Q: What does r2SCAN+rVV10 give for Bi$_{2}$FeW in P$\bar{3}$m1?
A: The ΔH$_{f}$ is 0.10 eV/atom.

Task: estimate the r²SCAN result for Ba$_{8}$O$_{24}$Ta$_{7}$ in P3m1.
Answer: ΔH$_{f}$ -3.22 eV/atom

Task: estimate the r²SCAN result for In$_{2}$NbO$_{5}$ in Pbcn.
Answer: ΔH$_{f}$ -2.20 eV/atom

Task: estimate the r²SCAN result for AlIrS$_{5}$Sr$_{2}$ in P3m1.
Answer: ΔH$_{f}$ -1.36 eV/atom

Q: What does r²SCAN give for VGaSi2 in Immm?
A: The ΔH$_{f}$ is 0.04 eV/atom.

Task: estimate the r²SCAN result for Ca$_{4}$OP$_{2}$ in I4/mmm.
Answer: ΔH$_{f}$ -1.91 eV/atom

Task: estimate the r2SCAN+U result for Hf$_{2}$O$_{5}$Ti in C2/m.
Answer: ΔH$_{f}$ -3.47 eV/atom

Q: What does r²SCAN give for Se$_{4}$Sr$_{2}$Zr in Pbcn?
A: The ΔH$_{f}$ is -1.98 eV/atom.

Task: estimate the r2SCAN+rVV10 result for As$_{4}$Cu$_{3}$W in Cm.
Answer: ΔH$_{f}$ 0.02 eV/atom

Task: estimate the r²SCAN result for AuGaO$_{5}$Pd$_{2}$ in C2/m.
Answer: ΔH$_{f}$ -0.86 eV/atom

Task: estimate the r2SCAN+rVV10 result for SSnZn in Pmm2 (without spin polarization).
Answer: ΔH$_{f}$ -0.52 eV/atom

Task: estimate the r²SCAN result for MnMoN in Pmn2$_{1}$.
Answer: ΔH$_{f}$ -0.40 eV/atom

Task: estimate the r²SCAN result for ordered Sc$_{0.2}$Ga$_{0.8}$N in R3m.
Answer: ΔH$_{f}$ -0.87 eV/atom

Q: What does r2SCAN+rVV10 give for Se$_{5}$V$_{3}$ in C2/c?
A: The ΔH$_{f}$ is -0.95 eV/atom.

Task: estimate the r2SCAN+rVV10 result for BNiSb$_{2}$ in P$\bar{1}$.
Answer: ΔH$_{f}$ -0.05 eV/atom

Q: What does r²SCAN give for GaIr in C2/m (without spin polarization)?
A: The ΔH$_{f}$ is -0.44 eV/atom.
As measured, GaIr (Pm-3m) has a formation enthalpy of -86.6 kJ/mol (give or take 0.019, by direct synthesis calorimetry).

Q: What does r2SCAN+rVV10 give for Rh$_{2}$S$_{5}$Zr in Cmcm?
A: The ΔH$_{f}$ is -0.98 eV/atom.

Q: What does r2SCAN+rVV10 give for CoGa$_{2}$PtTe$_{6}$ in Pm?
A: The ΔH$_{f}$ is -0.33 eV/atom.

Q: What does r2SCAN+rVV10 give for Mo$_{3}$N$_{5}$SiSn in P$\bar{3}$?
A: The ΔH$_{f}$ is -0.73 eV/atom.

Task: estimate the r²SCAN result for B$_{6}$Be$_{13}$C$_{2}$Si$_{3}$ in P$\bar{4}$m2.
Answer: ΔH$_{f}$ -0.07 eV/atom

Task: estimate the r2SCAN+U result for CoPtGa2O6 in P-31m.
Answer: ΔH$_{f}$ -1.55 eV/atom

Task: estimate the r2SCAN+rVV10 result for Cu$_{2}$Ga$_{2}$Se$_{5}$Ta in C2/m.
Answer: ΔH$_{f}$ -0.56 eV/atom

Q: What does r²SCAN give for As$_{4}$Be$_{3}$Mn$_{2}$N$_{4}$Ni$_{8}$Si$_{3}$Th$_{4}$ in I4/mmm?
A: The ΔH$_{f}$ is -0.85 eV/atom.

Q: What does r2SCAN+rVV10 give for BiSnF5 in C2/m?
A: The ΔH$_{f}$ is -2.49 eV/atom.

Q: What does r²SCAN give for Ag$_{2}$BaMnO$_{6}$ in P4/nmm?
A: The ΔH$_{f}$ is -1.23 eV/atom.

Task: estimate the r²SCAN result for C$_{4}$HfZr$_{4}$ in P$\bar{1}$.
Answer: ΔH$_{f}$ -0.97 eV/atom

Q: What does r2SCAN+D4 give for Ga$_{4}$GeLiSb$_{3}$ in P$\bar{4}$3m?
A: The ΔH$_{f}$ is -0.25 eV/atom.

Q: What does r2SCAN+U give for Fe$_{2}$O(SO$_{4}$)$_{2}$·6H$_{2}$O in P$\bar{1}$?
A: The ΔH$_{f}$ is -1.29 eV/atom.

Task: estimate the r2SCAN+U result for HfLaMnO$_{5}$ in C2.
Answer: ΔH$_{f}$ -3.28 eV/atom

Task: estimate the r²SCAN result for Co$_{2}$ScTi in Fm$\bar{3}$m.
Answer: ΔH$_{f}$ -0.34 eV/atom

Task: estimate the r2SCAN+rVV10 result for Ga$_{2}$Se$_{5}$Ta in P6$_{3}$/mmc.
Answer: ΔH$_{f}$ -0.65 eV/atom

Task: estimate the GGA-PBEsol result for Mg$_{2}$NiRh$_{5}$Si$_{2}$ in P4/mbm.
Answer: ΔH$_{f}$ -0.53 eV/atom